Formula; Symmetry; Case; Method; Volume [Å³ per atom]; experiment
BaPdS3; P63/mmc; -; PET-OMat-S (machine-learned potential); 24; -
Sr4Au3Sn; Pmm2, orthorhombic; -; DFT-r2SCAN; 31; -
HgSnSTe; P4/mmm, tetragonal; -; PET-MAD-S 1.6 (machine-learned potential); 27; -
LiNbO3-type MgTiO3; R3c; +1% biaxial strain in the (0001) plane; r2SCAN+rVV10; 10; unstrained MgTiO3 (R-3): volume = 10.25 Å³/atom (diffraction)